When SiTeO4 [Cmmm] (at 15 GPa) is calculated with PBE+D3(BJ), the mean atomic volume is 10.6 A^3/atom.

When BaTiO3 (perovskite, P4mm) is measured, the band gap is 3.3 eV (approximate). We ran DFT-PBE on rhombohedral barium metatitanate and found that its theoretical bandgap energy is 2.55 eV.

In the lab, TiO2 (Pbca) shows a volume of 10.72 Å³/atom (diffraction). When brookite titanium(IV) oxide is calculated with rigid-ion Morse (force field), the mean atomic volume is 10.8 A^3/atom.

In the lab, RbO4Cl (Pnma) shows a formation enthalpy of -103.87 kcal/mol, or -0.75071 eV/atom (298 K). When RbO4Cl [Cmcm] is calculated with DFT-PBE (remark: doubtful: it includes the strain energy of another functional's geometry), the heat of formation is -0.60 eV per atom.

When ZnCdMgS3 [P3m1] is calculated with DFT-PBE, the m_h* (harmonic average over directions) is 0.523 m_e, the Voigt–Reuss–Hill shear modulus is 21.39 GPa, the modulus of elasticity (Hill average) is 57.18 GPa, the C11 is 91.44 GPa and the C12 is 42.41 GPa.

We ran DFT-PBEsol on NiCoSi4 [R-3m] (+1% biaxial strain in the (10-10) plane) and found that its density of states within about 0.4 eV of the Fermi energy is 0.210 states/eV per atom, its strain energy is 2.453 meV atom⁻¹ and its average in-plane normal stress (+ tensile, − compressive) is 3.120 GPa.

When Pb2OS [P-4m2] is calculated with DFT (LDA), the lowest zone-centre optic mode frequency (negative when imaginary) is -106.2 cm^-1.

We ran MACE-MPA-0 (machine-learned potential) on SnC2O6 [C222] (at 2.5 GPa) and found that its mean atomic volume is 10.8 A^3/atom.

When Mo3WS6Se2 [Cm] (at 6 GPa) is calculated with GFN1-xTB (tight binding) (remark: doubtful), the conduction-band effective mass is 0.79 m_e.

Experimentally, K3Bi (P63/mmc) has a formation enthalpy of -226.4 kJ/mol. We ran PET-MAD-S 1.6 (machine-learned potential) on hexagonal tripotassium bismuthide [P63/mmc] and found that its heat of formation is -0.44 eV per atom.

When Ag9GdMg2 [P63/mmc] is calculated with PBE+U, the mean atomic volume is 20.4 A^3/atom.

We ran PBE+D4 on LiNaC2 [Imm2] (+3% biaxial strain in the (010) plane) (remark: doubtful; without LO-TO splitting) and found that its top zone-centre optical mode is 1865 cm^-1.

When hafnium zirconate [Pmmn] (+6.75% shear strain between [100] and [001]) is calculated with DFT-PBEsol, the average nearest-neighbor distance is 2.057 Å, the minimum first-shell distance around Hf is 2.045 Å and the longest Hf–neighbour distance in the first coordination sphere is 2.067 Å.

As measured, InN (P63mc) has a volume of 15.39 Å³/atom (diffraction). When rock-salt indium mononitride is calculated with SCAN, the mean atomic volume is 12.5 A^3/atom.

Experiment gives unstrained MoGe2 (Pnma) a volume of 15.65 Å³/atom (diffraction). When molybdenum digermanide [Pnma] (+1.5% biaxial strain in the (001) plane) is calculated with SevenNet-0 (machine-learned potential), the mean atomic volume is 16.4 A^3/atom.

When TaNS [C2/m] is calculated with SCAN (remark: doubtful: it includes the strain energy of another functional's geometry), the heat of formation is -0.96 eV per atom.

We ran SCAN on PtIrMoW [Pmm2] (-2% uniaxial strain along [001]) and found that its mean atomic volume is 14.4 A^3/atom.

We ran DFT-PBE on NbTaC [P3m1] (+2.4% uniaxial strain along [1-100]) and found that its unit-cell parameter a is 3.179 Å, its lattice constant c is 24.78 Å, its volumetric mass density is 11.12 g/cc, its average nearest-neighbor distance is 2.193 Å, its minimum first-shell distance around Nb is 2.192 Å and its longest Nb–neighbour distance in the first coordination sphere is 2.230 Å.

We ran DFT-PBEsol on ScBaBO3F2 [P-62c] and found that its volumetric mass density is 4.549 g/cc, its average nearest-neighbor distance is 1.803 Å, its unit-cell parameter a is 4.966 Å, its lattice constant c is 9.541 Å and its mean Sc-site bond distance (CN = 5) is 2.023 Å.

When a two-dimensional structure of indium(II) telluride is calculated with PET-OMAD-S+D3(BJ) (machine-learned potential), the average in-plane Young's modulus of the sheet is 43.19 N/m.

When a two-dimensional structure of MoW2S4Se2 (+1% biaxial strain in its plane) is calculated with HSE06@PBE (remark: doubtful), the ionization energy is 6.03 eV.

When ZrHf2SiO8 [Pm] is calculated with DFT-PBEsol, the heat of formation is -3.29 eV per atom.

When AlInGaN3 [P3m1] is calculated with PET-OMat-S (machine-learned potential), the bulk elastic modulus is 193 GPa.

When Fe3NiB4 [Pm] (+2.4% biaxial strain in the (010) plane) is calculated with DFT-PBE, the density of states within about 0.2 eV of the Fermi energy is 0.586 states/eV per atom, the spin polarization ratio near the Fermi energy is -48.23 %, the largest local spin magnetic moment μ_spin is 1.168 Bohr magnetons, the strain energy is 11.36 meV atom⁻¹ and the average in-plane normal stress (+ tensile, − compressive) is 9.676 GPa.